DFT results

Within DFT (PBEsol), FeB-type MnB (+4.5% biaxial strain in the (001) plane, other dimensions held) (remark: doubtful) is found to have an energy relative to the unstrained cell of 61.16 meV/atom.

BiCu$_{3}$S$_{3}$ [R$\bar{3}$] (-0.8% biaxial strain in the (0001) plane) was studied in DFT (PBEsol), where its volume equals 18 Å³ per atom. Experiment gives unstrained BiCu3S3 (P212121) a volume of 19.26 Å³/atom (diffraction).

Within BLYP, InGaScAlO$_{6}$ [Cm] (+1.2% biaxial strain in the (001) plane) is found to have a mean electron effective mass of 0.33 electron masses.

SmCo4Sb12 [Im-3] was studied in DFT (PBE), where its volume equals 23 Å³ per atom.

Within DFT (PBEsol), In$_{2}$GaP$_{3}$ [P3m1] (+1.5% biaxial strain in the (0001) plane, other dimensions held) is found to have a calculated smallest direct gap of 0.428 eV.

Within DFT-LDA, TaGe [P6$_{3}$/mmc] (at 4.5 GPa) is found to have a volume of 16 Å³ per atom.

LuScSi$_{2}$O$_{7}$ [C2] (+1.6% biaxial strain in the (010) plane, other dimensions held) was studied in DFT (PBEsol) (remark: doubtful), where its hole mass (harmonic mean over directions) equals 2.696 m_e.

Within r2SCAN meta-GGA, Nb (at 2 GPa) is found to have a volume of 18 Å³ per atom. As measured, Nb (Im-3m) at ambient pressure has a volume of 18.07 Å³/atom (diffraction).

Within SevenNet-l3i5 (machine-learned potential), rhombohedral perovskite LaGaO$_{3}$ is found to have an energy relative to the Pm-3m structure of -55.34 meV/atom.

PbSi$_{5}$Ge$_{6}$ [C2] was studied in PET-OMAD-S (machine-learned potential), where its volume equals 23 Å³ per atom.

Within DFT (PBE), Pd$_{4}$GeSi [C2/m] (-1.2% biaxial strain in the (001) plane) is found to have a density of states within about 0.2 eV of the Fermi level of 0.356 states/eV per atom.

Within PET-OMat-S (machine-learned potential), InBSb2 [R3m] (remark: without LO-TO splitting) is found to have a highest zone-center phonon frequency of 492 cm⁻¹.

Within DFT (PBEsol), Hf$_{3}$ZrO$_{8}$ [Amm2] (on the lattice of Hf3TiO8) is found to have a mean electron effective mass of 0.95 electron masses.

Within SevenNet-0 (machine-learned potential), InGaTe$_{3}$ [C2/m] is found to have a formation energy of -0.2 eV per atom.

Within MACE-MPA-0 (machine-learned potential), HfZr$_{7}$N$_{8}$ [C2/m] (-2.25% biaxial strain in the (001) plane) is found to have a volume of 12 Å³ per atom.

CdZn$_{3}$O$_{4}$ [P3m1] was studied in HSE06 hybrid DFT, where its calculated smallest direct gap equals 1.692 eV. In the lab, CdZn3O4 (alloy, P63mc) shows a band gap of 2.46 eV (film, near-band-edge luminescence).

Within DFT (PBEsol), Ta$_{6}$AsP$_{5}$ [P$\bar{6}$2m] (+2% uniaxial strain along [0001]) is found to have a calculated band gap of 0.0 eV.

Ni4SiGe3 [Pm] (+1% biaxial strain in the (001) plane) was studied in DFT (PBE), where its volume equals 13 Å³ per atom.

SnReS3Te [P3m1] was studied in PBE+D3(BJ), where its formation energy equals -0.2 eV per atom.

YNi$_{3}$Sn$_{2}$ [P$\bar{6}$2m] was studied in DFT (PBE), where its volume equals 18 Å³ per atom.

Within DFT (PBE), SiSn [P2/c] is found to have a formation energy of 0.3 eV per atom.

PtTiMo$_{2}$Te$_{8}$ [Pmm2] was studied in rVV10, where its density of states within about 0.4 eV of the Fermi level equals 0.660 states/eV per atom.

Within PET-OMat-S (machine-learned potential), HfTiNbN$_{3}$ [P$\bar{3}$m1] (-3% uniaxial strain along [0001]) is found to have an energy relative to the unstrained cell of 7.815 meV/atom and a uniaxial stress, positive in tension of -7.806 GPa.

Mn$_{2}$NiCuSb$_{2}$ [R3m] (+0.8% uniaxial strain along [0001]) was studied in PET-OMat-S (machine-learned potential), where its volume equals 18 Å³ per atom.